Calculated properties

compound, symmetry, theory, result, experimental value
In2PSb, P-4m2, MACE-MPA-0 (machine-learned potential), G_VRH 11.79 GPa; Young's modulus (Voigt–Reuss–Hill average) 32.89 GPa; elastic constant C11 70.06 GPa; elastic constant C12 53.96 GPa; elastic constant C13 42.12 GPa; elastic constant C33 60.10 GPa, -
YRuAu, Imma, PET-OMat-S (machine-learned potential), "G_VRH 53.30 GPa; Young's modulus (Voigt–Reuss–Hill average) 140.6 GPa; Hill-averaged Poisson ratio 0.319; speed of sound (longitudinal, polycrystalline) 4.255 km/s; polycrystalline transverse sound velocity 2.193 km/s; Debye temperature derived from elastic moduli 272.4 K", -
In5AlP5Sb, P3m1, GGA-PBEsol, G_VRH 28.95 GPa; Young's modulus (Voigt–Reuss–Hill average) 75.31 GPa; elastic constant C11 106.0 GPa; elastic constant C12 44.13 GPa; elastic constant C13 36.79 GPa; elastic constant C33 119.6 GPa, -
Ru3Pt2Ag, Cm, PET-OMAD-S (machine-learned potential), "G_VRH 108.1 GPa; Young's modulus (Voigt–Reuss–Hill average) 283.5 GPa; Hill-averaged Poisson ratio 0.311; speed of sound (longitudinal, polycrystalline) 5.055 km/s; polycrystalline transverse sound velocity 2.648 km/s; Debye temperature derived from elastic moduli 362.6 K", -
Tl, Im-3m, PET-OMat-S (machine-learned potential), G_VRH 3.59 GPa; Young's modulus (Voigt–Reuss–Hill average) 10.29 GPa; elastic constant C11 32.68 GPa; elastic constant C12 23.08 GPa; elastic constant C44 2.95 GPa; Hill-averaged Poisson ratio 0.435, "C11 = 43 GPa (at 523 K, by inelastic neutron scattering), C12 = 39 GPa (at 523 K, by inelastic neutron scattering), C44 = 12 GPa (at 523 K, by inelastic neutron scattering); Tl (P63/mmc): shear modulus = 2.71 GPa, Young's modulus = 7.89 GPa, Poisson's ratio = 0.428 (single crystal, Hill average of measured single-crystal constants)"
Ti4Ru2NiAl9, P4mm, PET-OMat-S (machine-learned potential), G_VRH 58.51 GPa; Young's modulus (Voigt–Reuss–Hill average) 152.2 GPa; elastic constant C11 181.0 GPa; elastic constant C12 94.79 GPa; elastic constant C13 103.8 GPa; elastic constant C33 178.4 GPa, -
KAg3HfTe4, P-43m, PET-MAD-S 1.6 (machine-learned potential), G_VRH 1.28 GPa; Young's modulus (Voigt–Reuss–Hill average) 3.78 GPa; elastic constant C11 31.93 GPa; elastic constant C12 24.02 GPa; elastic constant C44 0.45 GPa; Hill-averaged Poisson ratio 0.476, -
CdCo2AsP, I4mm, MACE-MPA-0 (machine-learned potential), G_VRH 24.12 GPa; Young's modulus (Voigt–Reuss–Hill average) 67.69 GPa; elastic constant C11 166.4 GPa; elastic constant C12 105.0 GPa; elastic constant C13 85.74 GPa; elastic constant C33 166.0 GPa, -
Ru2Te3, R-3, SevenNet-0 (machine-learned potential), G_VRH 15.56 GPa; Young's modulus (Voigt–Reuss–Hill average) 42.44 GPa; elastic constant C11 62.30 GPa; elastic constant C12 45.71 GPa; elastic constant C13 40.47 GPa; elastic constant C33 92.41 GPa, -
YMnOTe2, C2/m, PET-OMat-S (machine-learned potential), "G_VRH 21.95 GPa; Young's modulus (Voigt–Reuss–Hill average) 57.88 GPa; Hill-averaged Poisson ratio 0.318; speed of sound (longitudinal, polycrystalline) 3.654 km/s; polycrystalline transverse sound velocity 1.887 km/s; Debye temperature derived from elastic moduli 223.3 K", -
CaFe2C2, I4/mmm, PET-OMat-S (machine-learned potential), G_VRH 66.45 GPa; Young's modulus (Voigt–Reuss–Hill average) 166.6 GPa; elastic constant C11 289.4 GPa; elastic constant C12 84.32 GPa; elastic constant C13 36.63 GPa; elastic constant C33 168.9 GPa, -
ZnCdSbN3, Cm, SevenNet-0+D3(BJ) (machine-learned potential), "G_VRH 42.14 GPa; Young's modulus (Voigt–Reuss–Hill average) 113.8 GPa; Hill-averaged Poisson ratio 0.351; speed of sound (longitudinal, polycrystalline) 5.299 km/s; polycrystalline transverse sound velocity 2.540 km/s; Debye temperature derived from elastic moduli 348.9 K", -
Pt2CuAl, Pmmm, SevenNet-0 (machine-learned potential), "G_VRH 33.61 GPa; Young's modulus (Voigt–Reuss–Hill average) 95.25 GPa; relative energy vs. the P4/mmm polymorph 10.10 meV atom⁻¹; Hill-averaged Poisson ratio 0.417; speed of sound (longitudinal, polycrystalline) 4.088 km/s; polycrystalline transverse sound velocity 1.542 km/s", -
AgSn2Sb, R-3m, MACE-MPA-0 (machine-learned potential), G_VRH 10.58 GPa; Young's modulus (Voigt–Reuss–Hill average) 29.15 GPa; elastic constant C11 56.68 GPa; elastic constant C12 28.07 GPa; elastic constant C13 36.03 GPa; elastic constant C33 43.26 GPa, -
Pt3Si, Pm-3m, MACE-MPA-0 (machine-learned potential), G_VRH 67.94 GPa; Young's modulus (Voigt–Reuss–Hill average) 187.1 GPa; elastic constant C11 334.4 GPa; elastic constant C12 212.6 GPa; elastic constant C44 73.04 GPa; Hill-averaged Poisson ratio 0.377, -
Ca4Ni4Cd, C2/m, MACE-MPA-0 (machine-learned potential), "G_VRH 23.10 GPa; Young's modulus (Voigt–Reuss–Hill average) 59.27 GPa; Hill-averaged Poisson ratio 0.283; speed of sound (longitudinal, polycrystalline) 4.207 km/s; polycrystalline transverse sound velocity 2.315 km/s; Debye temperature derived from elastic moduli 275.3 K", -